Computed values

Within r2SCAN, V3C (Pnma) is found to have an elastic Debye temperature of 532.2 K.

Within r²SCAN+rVV10, SnSi4O9 (C2) (at a pressure of 4.5 GPa) is found to have a hole mass (harmonic mean over directions) of 2.505 m_e.

Within r²SCAN+SOC, Y4AsSb2Se (P2/m) is found to have a formation energy of -1.69 eV/atom.

Au2CuIn2 (C2/m) was studied in PET-OMat-S (machine-learned potential) (remark: doubtful: it relaxed to a cell whose proportions differ from the given one's by over 8%), where its lowest optical phonon at the zone centre (negative if imaginary) equals 35.00 cm⁻¹.

TiWMoCo (Imm2) (-0.5% [010] uniaxial strain) was studied in HSE06, where its density of states within about 0.2 eV of the Fermi level equals 0.563 states/eV per atom, its spin polarisation near the Fermi level equals 26.81 % and its largest spin moment on one atom equals 1.943 μB.

Within HSE06, PbHgSe2 (Amm2) (at 4 GPa) is found to have a density of states within about 0.2 eV of the Fermi level of 0.155 states/eV per atom and a mean Fermi velocity of 6.358 10⁵ m/s.

Mn3P (I-4) (+1.6% [001] uniaxial strain) was studied in PBEsol, where its mean transverse strain equals -0.448 %.

Within CAM-B3LYP, Ga3Al2P2Sb3 (I-4m2) (remark: doubtful: differences from other cells or methods may come from unequal k-meshes, smearings or other settings) is found to have a computed band gap of 3.83 eV.

Within HSE06, Mg2Zn4SeTe5 (P3m1) is found to have a mean electron effective mass of 0.19 m_e.

InAl3As2P2 (Pm) (constrained to the GaAl3As2P2 lattice) was studied in LAK, where its hole mass (harmonic mean over directions) equals 0.336 m_e.

Within r2SCAN, Zn4P2ClI (R-3m) is found to have a volume of 19.6 Å³/atom.

Within r2SCAN, Sc8ZrP6 (R-3) (at a pressure of 1.5 GPa) is found to have a volume of 20.2 Å³/atom.

MnFePt2Ni4 (P-4m2) was studied in PET-OMat-S (machine-learned potential), where its volume equals 12.4 Å³/atom.

CsCl-type RhIn ((001) in-plane biaxial strain of +3%, no out-of-plane cell relaxation) was studied in PET-OMAD-S (machine-learned potential), where its energy relative to the unstrained cell equals 26.81 meV/atom and its mean in-plane stress, positive in tension equals 8.270 GPa.

TaCoGe2 (P4/nmm) (constrained to the HfCoGe2 lattice) was studied in PBEsol, where its elastic constant C33 equals 211.2 GPa, its elastic constant C44 equals 94.62 GPa, its Poisson's ratio (Hill average) equals 0.246, its longitudinal speed of sound in a polycrystal equals 4.819 km/s, its transverse speed of sound in a polycrystal equals 2.798 km/s and its elastic Debye temperature equals 372.2 K.

Within optPBE-vdW, NbZr3Se6Te2 (P3m1) is found to have a formation energy of -1.01 eV/atom.

Nb6Mg3Ag (Amm2) (constrained to the Nb6AgHg3 lattice) was studied in HSE06, where its computed band gap equals 0.00 eV.

Mo6NiGa (Pm-3) was studied in PBEsol, where its density of states within about 0.2 eV of the Fermi level equals 0.714 states/eV per atom.

TeSeO4 (Ima2) (-3% biaxial strain in the (100) plane) was studied in r2SCAN, where its hole mass (harmonic mean over directions) equals 1.417 m_e, its energy relative to the unstrained cell equals 8.030 meV/atom and its mean in-plane stress, positive in tension equals -2.595 GPa.

SrSiNbVO8 (P3) was studied in PBEsol, where its formation energy equals -2.70 eV/atom.

Pd2In3 (P-3m1) was studied in HSE06, where its density of states within about 0.2 eV of the Fermi level equals 0.246 states/eV per atom.

Zr2MnFeIr2Al2 (P-4m2) was studied in PET-OMat-S (machine-learned potential), where its lowest optical phonon at the zone centre (negative if imaginary) equals 104.9 cm⁻¹.

Co4Ni (Immm) was studied in PET-OMat-S (machine-learned potential) (remark: without LO-TO splitting), where its highest zone-center phonon frequency equals 243 cm-1.

Within PET-OMat-S (machine-learned potential), PdCu (R-3m) (at a pressure of 3 GPa) is found to have a volume of 13.5 Å³/atom. As measured, PdCu (Pm-3m) at ambient pressure has a volume of 13.34 Å³/atom (diffraction).